When NiZnSn2O6 (R3) is calculated with r2SCAN, the magnetization M is 0.2 Bohr magnetons per atom. When ordered SnGe1.5Si0.5N4 (R3m, no. 160) (+0.75% axial strain in the [0001] direction) is calculated with r2SCAN, the a is 5.938 Å, the c-axis length is 14.85 Å, the calculated density is 6.543 g/cm^3, the mean NN distance is 1.937 Å, the smallest first-neighbour distance of tin is 2.012 Å and the longest Sn–X distance (X = first-shell neighbor) is 2.143 Å. When AgAuCuZn (Pmmm) is calculated with LDA, the density of electronic states g(E) within roughly 0.2 eV on either side of the Fermi level is 0.267 states/eV per atom and the Fermi-surface average of v_F is 11.20 10⁵ m/s. When NiPt (P4/mmm, no. 123) (with the lattice vectors of RuPt) is calculated with PBEsol, the density of electronic states g(E) within roughly 0.2 eV on either side of the Fermi level is 1.631 states/eV per atom, the Fermi-surface average of v_F is 3.035 10⁵ m/s, the near-E_F spin polarization is -64.74 % and the largest single-site spin moment (m_max) is 0.799 μB. Measurements on unstrained Ni0.5Pt0.5 (alloy, Fm-3m) find an ordered moment of 0.28 μB (for Ni, magnetic diffuse neutron scattering). We ran HSEsol on Ba3Mg3SbAs2H3 (R3, no. 146) and found that its computed band gap is 2.3 eV. We ran PET-MAD-S 1.6 (machine-learned potential) on ordered Mg0.75Hg0.25S0.75Se0.25 (Cm, no. 8) and found that its atomic volume is 24 Å³ per atom. When In3Ga3AlSb7 (R3m, no. 160) is calculated with r2SCAN, the a is 4.470 Å, the c-axis length is 76.79 Å, the calculated density is 5.372 g/cm^3 and the mean NN distance is 2.704 Å. We ran HSE06 on Al5As3Bi2 (R3m, no. 160) (with the lattice vectors of Al5As3Sb2) and found that its computed band gap is 0.7 eV. When SrCaAsCl (R3m) is calculated with HSE06, the computed band gap is 2.1 eV. We ran PBEsol on W3Mn (Fm-3m, no. 225) and found that its compression modulus is 277 GPa. When Cu2ZnPbO4 (C2/m, no. 12) (with the lattice vectors of Cu2ZnSnO4) is calculated with PBEsol, the density of electronic states g(E) within roughly 0.2 eV on either side of the Fermi level is 0.323 states/eV per atom. When Cu2InAuSn2 (P-4m2, no. 115) is calculated with r²SCAN+rVV10, the atomic volume is 20 Å³ per atom.